DFT results

Compound  Symmetry  Case  Method  Remark  Volume per atom [Å^3/atom]  measured
Rb  Im-3m  +1.6% biaxial strain in the (001) plane  LDA  doubtful: the k-mesh, or the interpolation on it, may be too coarse  78  unstrained Rb (Im-3m): volume = 88.14 Å³/atom (77 K, diffraction)
cooperite (platinum monosulfide)  -  -  PBE  -  19  volume = 18.36 Å³/atom (diffraction)
rhombohedral germanium monotelluride  -  4.5 GPa  PET-OMAD-S (machine-learned potential)  doubtful  24  GeTe (Fm-3m) at ambient pressure: volume = 27.16 Å³/atom (diffraction)
trigonal HfSiC₂  P3m1, #156  -  PBEsol  -  13  -
cubic elemental silver  Im3̄m, #229  -  MACE-MPA-0 (machine-learned potential)  -  18  Ag (Fm-3m): volume = 16.87 Å³/atom (diffraction)
cubic Co₃NiAl₄  Im3̄m, #229  -  EAM (force field)  -  11  -
GaAl2N3  P3m1  -2% biaxial strain in the (0001) plane  rSCAN  -  10  -
B2 YCu  -  -  PET-OMAD-S (machine-learned potential)  -  20  -
2H-YCuO₂  -  -  PBEsol  -  15  -
β-cristobalite silicon dioxide  I4̄2d, #122  under biaxial strain of +3% in the (001) plane  PET-OMAD-S (machine-learned potential)  -  16  unstrained SiO2 (P3121): volume = 12.56 Å³/atom (diffraction)
rhombohedral MgCaO₂  R3̄m, #166  -  PET-OMAD-S (machine-learned potential)  -  11  -
rhombohedral antimony  R3̄m, #166  +0.5% strain applied along the [11̄00] axis  PBEsol  -  30  unstrained Sb (R-3m): volume = 30.21 Å³/atom (299 K, diffraction)